Calculated properties

Q: What does DFT-r2SCAN give for Cs3CoZn2F9 (P6_3/mmc)?
A: The largest spin moment on one atom is 2.780 μB.

Q: What does DFT-r2SCAN give for Ba3CoGe5O14 (P321)?
A: The largest spin moment on one atom is 2.710 μB.

Q: What does r2SCAN+rVV10 give for TiVS4 (P-3m1) (lattice parameters set to TiSnS4 values)?
A: The largest spin moment on one atom is 1.341 μB.

Q: What does DFT-PBEsol give for La2Mn2O3Se2 (I4/mmm) (-1% uniaxial strain parallel to [100])?
A: The largest spin moment on one atom is 3.586 μB, the energy relative to the unstrained cell is 0.725 meV/atom and the uniaxial stress, positive in tension is -1.363 GPa.
Experiment gives unstrained La2Mn2O3Se2 (I4/mmm) an ordered moment of 4.15 μB (for Mn, at 6 K, by neutron powder diffraction).

Task: estimate the DFT-r2SCAN result for Cs3MnF6 (P-1).
Answer: largest spin moment on one atom 3.750 μB

Q: What does SCAN give for CrNbO4 (Cmcm) (remark: not the ground state)?
A: The largest spin moment on one atom is 2.818 μB.

Q: What does PBE+U give for Eu4MgSi2N6 (Fddd)?
A: The largest spin moment on one atom is 6.740 μB.

Q: What does PBE+U give for FeBF5 (P4/n)?
A: The largest spin moment on one atom is 3.790 μB.

Q: What does DFT (LDA) give for Sr2TiCoO6 (P4/mmm) (+4.5% uniaxial strain along [001], other dimensions held) (remark: doubtful: the k-mesh, or the interpolation on it, may be too coarse)?
A: The largest spin moment on one atom is 1.278 μB.

Task: estimate the PBEsol+U result for Co3O4 (Fd-3m) (under 4.5 GPa pressure).
Answer: largest spin moment on one atom 2.955 μB
In the lab, Co3O4 (spinel, Fd-3m) at ambient pressure shows an ordered moment of 3.4 μB (for Co, neutron diffraction).

Q: What does PBE+U give for Cs4Mg3CoF12 (R-3m)?
A: The largest spin moment on one atom is 2.770 μB.

Task: estimate the DFT-PBEsol result for GdCuInO4 (I4mm) (under 6 GPa pressure).
Answer: largest spin moment on one atom 6.768 μB

Task: estimate the PBE+U result for CdV2F12 (I-42d).
Answer: largest spin moment on one atom 0.000 μB

Task: estimate the PBE+U result for Mn2SbVO6 (P-1).
Answer: largest spin moment on one atom 4.600 μB

Task: estimate the DFT-PBE result for Ti10V3Ge (P6_3/mmc).
Answer: largest spin moment on one atom 0.000 μB

Q: What does PBE0 give for Suzuki-type Na6MnCl8?
A: The largest spin moment on one atom is 4.488 μB.

Task: estimate the mBJ result for rhombohedral BiFeO3 (R3c) (under 2.5 GPa pressure).
Answer: largest spin moment on one atom 4.005 μB
Measurements on BiFeO3 (R3c) at ambient pressure find an ordered moment of 3.75 μB (for Fe).

Q: What does DFT-PBE give for CrRhGe (Ima2)?
A: The largest spin moment on one atom is 3.120 μB.

Q: What does PBE+U give for Ca2Fe3O5 (C2/m)?
A: The largest spin moment on one atom is 3.680 μB.

Q: What does DFT-r2SCAN give for Ca2Ti2MnO8 (C2/m) ((001) plane strained biaxially by +2%)?
A: The largest spin moment on one atom is 2.490 μB.

Task: estimate the DFT-PBE result for HfCoSn (P-62c).
Answer: largest spin moment on one atom 0.000 μB

Task: estimate the B3LYP result for RbNiCl3 (P63/mmc) (-0.75% biaxial strain in the (0001) plane).
Answer: largest spin moment on one atom 1.634 μB
In experiments on unstrained RbNiCl3 (P63/mmc), the ordered moment is 1.6 μB (for Ni, extrapolated to 0 K).

Task: estimate the vdW-DF-cx result for FeZnSSe (Cm) (+2.4% biaxial strain in (001), no Poisson relaxation).
Answer: largest spin moment on one atom 3.275 μB

Task: estimate the DFT-r2SCAN result for La3FeAl2O9 (P4/mmm) (remark: doubtful).
Answer: largest spin moment on one atom 2.184 μB

Q: What does DFT-PBEsol give for LiFePO4 (Pnma) (+1% biaxial strain in the (001) plane)?
A: The largest spin moment on one atom is 3.587 μB, the energy relative to the unstrained cell is 1.033 meV/atom and the mean in-plane stress, positive in tension is 2.014 GPa.
When unstrained LiFePO4 (olivine, Pnma) is measured, the ordered moment is 3.93 μB (single crystal, for Fe, 10 K, single-crystal neutron diffraction).

Q: What does DFT-PBEsol give for Rb2MnS2 (Ibam) (lattice parameters set to Rb2MnSe2 values)?
A: The largest spin moment on one atom is 4.474 μB.

Q: What does PBE+U give for BaMn4O9 (Pmmn)?
A: The largest spin moment on one atom is 3.260 μB.

Task: estimate the DFT-r2SCAN result for LaYNi2O6 (Pmc2_1).
Answer: largest spin moment on one atom 1.010 μB

Task: estimate the DFT-PBE result for RbLaMn4As4 (C2/m) (+2.25% shear strain between [010] and [001]).
Answer: largest spin moment on one atom 3.445 μB, energy relative to the unstrained cell 1.137 meV/atom and shear stress 0.759 GPa

Q: What does DFT-r2SCAN give for Ba2MnGe2O7 (P-42_1m)?
A: The largest spin moment on one atom is 4.490 μB.

Task: estimate the DFT-r2SCAN result for BaNiF4 (Cmc2_1).
Answer: largest spin moment on one atom 1.740 μB
Measurements on it find an ordered moment of 1.96 μB (orthorhombic, for Ni, 4.2 K).

Q: What does DFT-PBE give for EuPbS2 (R-3m) ((0001) plane strained biaxially by -3%)?
A: The largest spin moment on one atom is 6.579 μB, the energy relative to the unstrained cell is 12.70 meV/atom and the mean in-plane stress, positive in tension is -2.513 GPa.